Compound; Symmetry; System; Method; Remark; Volume per atom [A^3/atom]; observed
hcp Mo; -; -; r2SCAN meta-GGA; -; 16.0; Mo (Im-3m): volume 15.59 Å³/atom (diffraction)
FeVO3; R3c; -; r2SCAN meta-GGA; -; 9.9; -
rhombohedral AlCuNCl; R3m; -; DFT (PBE); -; 17.7; -
tetragonal Tl₅CuSe₈; P-42m; -; DFT (PBE); -; 30.7; -
low cristobalite (SiO₂); -; uniaxially strained by -2% along [001]; DFT (PBEsol); -; 14.5; unstrained SiO2 (P41212): volume 14.27 Å³/atom (diffraction)
tetragonal Cu₂SiPAs; P4mm; -; DFT (PBE); -; 16.6; -
tetragonal AlMn₂ScC; P4/mmm; AFM, alternating (110) planes; DFT-LDA; -; 12.2; -
Ge3Si5C4; P3m1; at 3 GPa; DFT-LDA; doubtful: the k-mesh, or the interpolation on it, may be too coarse; 13.4; -
B20 RuGe; -; at 1.5 GPa; CHGNet 0.3.0 (machine-learned potential); -; 14.3; -
α-SnCsI₃; -; uniaxially strained by -1.2% along [111]; r2SCAN meta-GGA; -; 48.5; unstrained SnCsI3 (Pnma): volume 43.59 Å³/atom (300 K, diffraction)
CsKF2; P4/mmm; -; DFT-LDA; -; 21.6; -
cubic Ag₃Hf; Pm-3m; -; PET-OMat-S (machine-learned potential); -; 19.0; -